Relaxed structures from a DFT study of InGaZnO4 (R3m) with Nb on 4% of the Ga sites (4.9×10²⁰ cm⁻³); crystal with Ga and Zn in separate layers, periodic array of neutral dopants, at the undoped r2SCAN lattice

They can include metastable forms, forms that only their symmetry keeps from distorting, and reference structures, such as a clean host or a free molecule. Many lattices were held, and may come from another functional.

A doped cell (24 Ga, 25 In, 1 Nb, 100 O and 25 Zn atoms), relaxed in r2SCAN on the undoped crystal's lattice:
175
Lattice="0 -9.557 -8.5883 8.2766 -4.7785 8.5883 -8.2766 -4.7785 8.5883" pbc="T T T"
Nb -1.655 -10.513 -6.063
O -0.021 -9.57 -6.061
Ga 1.731 -10.539 -6.047
Ga 0.016 -7.568 -6.047
O -1.655 -10.514 -4.092
O 1.628 -10.496 -4.115
O 0 -7.679 -4.115
In 4.969 -12.418 -3.058
In 0.007 -3.823 -3.058
In -4.971 -12.427 -3.038
In 1.661 -12.427 -3.038
In 3.324 -9.551 -3.036
In -1.655 -6.684 -3.038
In 1.667 -6.681 -3.037
In -1.655 -12.46 -2.939
In -3.342 -9.54 -2.939
In 0.031 -9.54 -2.939
O -3.312 -11.47 -1.97
O 0.002 -11.47 -1.97
O 3.311 -11.468 -1.984
O -1.655 -8.6 -1.971
O 1.682 -8.586 -1.963
O 0 -5.734 -1.984
Zn -3.317 -11.472 0.015
Zn 0.006 -11.472 0.015
Zn 3.307 -11.461 -0.016
Zn -1.655 -8.594 0.014
Zn 1.668 -8.594 0.008
Zn 0.005 -5.741 -0.017
O -1.655 -12.431 0.54
O -3.316 -9.554 0.54
O 0.006 -9.554 0.54
O -4.979 -12.432 0.554
O 1.668 -12.432 0.554
O 4.968 -12.449 0.588
O 3.322 -9.561 0.552
O -1.655 -6.675 0.553
O 1.658 -6.678 0.551
O -0.02 -3.809 0.587
Ga -3.295 -15.298 2.523
Ga -0.015 -15.298 2.523
Ga 3.235 -15.317 2.542
O -4.944 -14.332 2.513
O -1.655 -14.335 2.492
O 1.634 -14.332 2.513
O 4.987 -14.349 2.527
Ga -4.956 -12.418 2.527
Ga -1.655 -12.425 2.521
Ga 1.645 -12.418 2.527
Ga 4.95 -12.346 2.542
O -6.608 -11.452 2.513
O -3.307 -11.466 2.487
O -0.003 -11.466 2.487
O 3.297 -11.452 2.513
O 6.621 -11.448 2.516
Ga -3.311 -9.557 2.521
Ga 0.001 -9.557 2.521
Ga -6.619 -9.54 2.522
Ga 3.309 -9.54 2.522
Ga 6.621 -9.53 2.521
O -4.966 -8.602 2.491
O -1.655 -8.605 2.487
O 1.655 -8.602 2.491
O 4.965 -8.596 2.508
Ga -4.98 -6.7 2.522
Ga -1.655 -6.701 2.526
Ga 1.669 -6.7 2.522
Ga 4.969 -6.688 2.511
O -3.318 -5.755 2.511
O 0.008 -5.755 2.511
O 3.315 -5.738 2.507
Ga -3.371 -3.876 2.541
Ga 0.06 -3.876 2.541
Ga 3.334 -3.836 2.521
O 1.673 -2.878 2.515
O -1.655 -2.844 2.527
O -3.306 -15.289 4.476
O -0.005 -15.289 4.476
O 3.338 -15.275 4.474
O 4.966 -12.458 4.474
O -4.966 -12.424 4.475
O -1.655 -12.426 4.47
O 1.655 -12.424 4.475
O -6.618 -9.554 4.476
O -3.312 -9.556 4.469
O 0.002 -9.556 4.469
O 3.307 -9.554 4.476
O 6.621 -9.561 4.475
O -4.966 -6.694 4.475
O -1.655 -6.69 4.474
O 1.656 -6.694 4.475
O 4.961 -6.692 4.468
O -3.283 -3.807 4.473
O -0.028 -3.807 4.473
O 3.308 -3.82 4.474
In -0.003 -17.196 5.53
In -3.306 -11.465 5.547
In -0.005 -11.465 5.547
In -1.655 -8.606 5.547
In 4.959 -8.601 5.53
In -6.618 -5.739 5.53
In 3.307 -5.739 5.53
In 6.621 -5.734 5.501
In -1.655 -14.332 5.558
In 1.641 -14.33 5.552
In 3.299 -11.459 5.552
In -4.963 -8.602 5.557
In 1.653 -8.602 5.557
In -3.313 -5.749 5.552
In 0.002 -5.749 5.552
O -1.655 -16.257 6.616
O 1.655 -16.246 6.605
O -3.307 -13.376 6.607
O -0.004 -13.376 6.607
O 3.284 -13.364 6.625
O -4.962 -10.51 6.606
O -1.655 -10.512 6.602
O 1.651 -10.51 6.606
O 4.966 -10.513 6.604
O -3.31 -7.65 6.606
O -0.001 -7.65 6.606
O -6.63 -7.64 6.615
O 3.32 -7.64 6.615
O 6.621 -7.639 6.58
O -4.965 -4.778 6.604
O -1.655 -4.81 6.625
O 1.655 -4.778 6.604
O 4.971 -4.781 6.58
Zn 6.621 -7.721 8.495
Zn 4.901 -4.741 8.495
Zn -1.655 -16.244 8.574
Zn 1.659 -16.239 8.572
Zn -3.307 -13.376 8.572
Zn -0.004 -13.376 8.572
Zn 3.298 -13.373 8.597
Zn -4.96 -10.512 8.571
Zn -1.655 -10.513 8.567
Zn 1.65 -10.512 8.571
Zn 4.961 -10.52 8.571
Zn -3.309 -7.651 8.571
Zn -0.002 -7.651 8.571
Zn -6.618 -7.648 8.574
Zn 3.307 -7.648 8.574
Zn -4.957 -4.779 8.572
Zn -1.655 -4.794 8.597
Zn 1.646 -4.779 8.572
O -1.655 -14.342 9.14
O 1.644 -14.339 9.14
O -3.308 -11.467 9.134
O -0.002 -11.467 9.134
O 3.308 -11.457 9.139
O -4.971 -8.599 9.14
O -1.655 -8.604 9.135
O 1.66 -8.599 9.14
O -3.319 -5.743 9.14
O 0.009 -5.743 9.14
O 6.621 -5.735 9.124
O -0.002 -17.228 9.176
O 4.986 -8.587 9.175
O -6.643 -5.724 9.176
O 3.333 -5.724 9.176
O 0.001 -13.374 11.096
Ga -0.003 -11.466 11.1
O -1.655 -10.513 11.101
O 1.651 -10.516 11.096
Ga -1.655 -8.605 11.1
Ga 1.632 -8.615 11.109
O 3.293 -7.656 11.104
O -3.305 -7.648 11.096
O -0.006 -7.648 11.096
O 0.005 -11.47 13.056
O -1.655 -8.595 13.056
O 1.658 -8.599 13.063
O -0.005 -9.56 15.168
Zn 0.065 -9.52 17.083
